Computed values

When Ca2MnTeO6 (space group Fm-3m, #225) is calculated with HSE06 (remark: not the ground state), the calculated band gap Eg is 2.03 eV.

We ran r2SCAN on MgNiSb (space group F-43m, #216) (at the lattice parameters of InNiSb) and found that its N(E) within ~0.2 eV of EF is 0.527 states/eV per atom, its avg. Fermi velocity vF is 6.296 10⁵ m/s, its highest spin moment of any atom is 0.000 Bohr magnetons, its orientationally averaged unscreened plasma frequency is 5.461 eV and its mean ρ0 × λ over crystal directions is 11.18 10⁻¹⁶ Ω m².

When LuSc3S4F4 (space group I4mm) (+1.5% biaxial strain in the (110) plane) is calculated with r2SCAN, the volume is 14.4 Å3/atom.

When Sr3Hg2Mg2P4 (space group P-3m1, #164) is calculated with OFR2, the volume is 24.2 Å3/atom.

When wolframite InTaO4 (space group P2/c, #13) is calculated with r2SCAN, the lowest ω_opt(Γ) (< 0 if imaginary) is 108.3 cm⁻¹, the mean electronic dielectric constant ε∞ is 4.494 and the static refractive index n(0) averaged over directions is 2.120.

When unstrained TaAs (non-centrosymmetric body-centred tetragonal, I41md) is measured, the highest zone-centre phonon is 260.9 cm⁻¹ (single crystal, 300 K, polarized Raman scattering). When TaAs (space group I41md) (+4.5% shear strain between [001] and [110]) is calculated with PBEsol (remark: without LO-TO splitting), the highest-frequency Γ mode without LO–TO splitting is 266 cm⁻¹.

We ran LDA on GaAl2PAs2 (space group P3m1, #156) (at 1 GPa) and found that its volume is 21.3 Å3/atom.

When AgGaSTe (space group Cc, #9) is calculated with PBEsol, the directional harmonic mean hole mass ⟨1/mh*⟩⁻¹ is 0.168 m_0, the modulus of rigidity (Hill average) is 19.59 GPa, the Young's modulus E in the Hill approximation is 52.86 GPa, the highest phonon frequency at q = 0 for the cell used in the calculation is 322.5 cm⁻¹, the ν_VRH is 0.349 and the longitudinal wave velocity of the polycrystalline aggregate is 3.887 km/s.

When Mg2In2Se5 (space group P-3m1, #164) is calculated with rev-vdW-DF2, the volume is 26.0 Å3/atom.

When Li6Br2ICl3 (space group P1, #1) is calculated with PBEsol, the vt (polycrystal) is 1.631 km/s and the Debye temperature derived from elastic moduli is 191.3 K.

When AlNb2B6 (space group P6/mmm, #191) (at the lattice parameters of MgNb2B6) is calculated with LDA, the N(E) within ~0.2 eV of EF is 0.245 states/eV per atom.

We ran HSE06+D3(BJ) on Hf2SnSSe5 (space group Cm, #8) (+3% uniaxial strain parallel to [010]) and found that its calculated band gap Eg is 0.35 eV.

When SrPt2Zn3 (space group P6/mmm, #191) (shear strain of +2.25% between the [11-20] and [1-100] directions) is calculated with r2SCAN, the N(E) within ~0.2 eV of EF is 0.331 states/eV per atom, the strain energy is 1.223 meV atom⁻¹ and the τ is 0.928 GPa.

When HfWPt4 (space group Pmmm) is calculated with HSE06, the N(E) within ~0.2 eV of EF is 0.368 states/eV per atom.

We ran MACE-MPA-0+D3(BJ) (machine-learned potential) on Hf2Se4I3Br (space group P1, #1) and found that its volume is 29.9 Å3/atom.

When AlN (P63mc) is measured, the volume is 10.43 Å³/atom (diffraction). We ran PBEsol+D3(BJ) on wurtzite AlN (space group P63mc) and found that its volume is 10.4 Å3/atom.

We ran HSE06 on Pb5SnTe6 (space group C2/m) (+1.5% biaxial strain in the (100) plane) and found that its d_max from Te to its first coordination shell is 3.300 Å.

When Ni6InSb (space group P-6m2, #187) (at the lattice parameters of Pd6InSb) is calculated with OFR2, the calculated band gap Eg is 0.00 eV.

When CaZn3SeTe3 (space group R3m) (-1.6% biaxial strain in the (0001) plane) is calculated with MACE-MPA-0 (machine-learned potential), the strain energy is 3.800 meV atom⁻¹ and the mean in-plane stress (negative in compression) is -1.238 GPa.

When MnSbO2I (space group P2_1/m, #11) (at the lattice parameters of CdSbO2I) is calculated with HSE06, the highest spin moment of any atom is 4.474 Bohr magnetons.

We ran HISS on BeCd3S4 (space group P-43m, #215) and found that its calculated band gap Eg is 3.23 eV.

We ran HSE03 on CaNi (space group P6_3/mmc, #194) and found that its calculated band gap Eg is 0.00 eV.

When Pd3AuInSn (space group P3m1, #156) is calculated with HSE06, the calculated band gap Eg is 0.00 eV.

When Cs2Ba2BiSb (space group P-4m2) is calculated with HSE06, the density is 4.478 g/cm^3, the ⟨dNN⟩ is 3.736 Å, the cell parameter a is 6.112 Å, the lattice constant c is 17.30 Å and the mean bond length between the Cs site and its 4 nearest neighbours is 3.744 Å.

When ordered Zn0.5Hg0.5S (space group Pmn2_1, #31) is calculated with r2SCAN, the ΔHf is -0.54 eV atom⁻¹.

We ran HSE06 on LiSbTe2 (space group R-3m) and found that its calculated lowest direct band-gap energy E_dir is 1.232 eV and its directional harmonic mean hole mass ⟨1/mh*⟩⁻¹ is 0.437 m_0.

Experimentally, CdP2 (phase not stated) has a band gap of 2.02 eV. We ran evGW0@PBEsol on CdP2 (space group I4_122, #98) and found that its calculated band gap Eg is 1.21 eV.

We ran HISS+SOC on InGaTe (space group P3m1, #156) and found that its volume is 28.1 Å3/atom.

When NaAgCaSnS4 (space group I-4, #82) is calculated with BLYP (remark: doubtful), the directional harmonic mean hole mass ⟨1/mh*⟩⁻¹ is 1.181 m_0.

When MgBe4CdTe6 (space group P3) is calculated with evGW@r2SCAN, the calculated band gap Eg is 3.35 eV.

When Pd2NiSn (space group P4/mmm, #123) is calculated with MS-B86bl, the N(E) within ~0.2 eV of EF is 0.471 states/eV per atom and the avg. Fermi velocity vF is 1.823 10⁵ m/s.

We ran r2SCAN on In2CoNiSb2 (space group R3m) (+0.5% biaxial strain in the (10-10) plane) and found that its lattice constant c is 21.53 Å, its density is 8.286 g/cm^3, its ⟨dNN⟩ is 2.661 Å, its shortest Co nearest-neighbour distance is 2.655 Å, its d_max from Co to its first coordination shell is 2.672 Å and its (10-10) out-of-plane strain is -0.458 %.